First-principles data

crystal; symmetry; case; theory; remark; result; experimental value
K3AcI6; C2; -; r2SCAN+rVV10; -; formation energy from the elements -1.70 eV per atom; -
VOBrCl; C2; -; r2SCAN+rVV10; -; "minimum CB to CB+1 separation ΔE_min around the CBM 0.00 eV; minimum VB1–VB2 splitting over states near the VBM 0.02 eV"; -
hexagonal ZrO; -; -; r2SCAN meta-GGA; -; volume per atom 12.8 A^3/atom; ZrO (Fm-3m): volume 12.33 Å³/atom (diffraction)
CeSi2; P6/mmm; -; r2SCAN meta-GGA; -; volume per atom 19.7 A^3/atom; -
KLi3Se2; C2/m; -; DFT (PBEsol); -; formation energy from the elements -1.18 eV per atom; -
Ba2ThMn2Sb4; C2/m; -; r2SCAN meta-GGA; -; "hole effective mass in the heaviest direction 2.96 m_0; splitting between the top two valence bands at the VBM 0.83 eV; minimum CB to CB+1 separation ΔE_min around the CBM 0.73 eV; minimum VB1–VB2 splitting over states near the VBM 0.29 eV"; -
ThPd2Be2; I4/mmm; -; DFT (PBEsol); -; formation energy from the elements -0.54 eV per atom; -
KICl4; I4/mcm; -; G0W0 with spin-orbit coupling; -; calculated band gap 4.66 eV; -
KBaPt6Ge2; I4mm; -; r2SCAN with spin-orbit coupling; -; Fermi-surface-averaged spin splitting in r²SCAN 123 meV; -
TaNbTe2I2; Cm; gap: G0W0, wavelength: 1064, thickness: 500; an independent-particle absorption spectrum (r2SCAN+rVV10, shifted to G0W0's gap); on G0W0's gap; "optical absorption coefficient α at 1064 nm 4.04 per μm; RI at 1064 nm 2.81; double refraction for 1064 nm light 0.451"; -
Li2CuCoO4; P2/m; no spin; r2SCAN+U; -; volume per atom 8.4 A^3/atom; -
Ag5SbSe4Br2; Amm2; -; r2SCAN+rVV10; -; net spin moment 0.00 μB/atom; -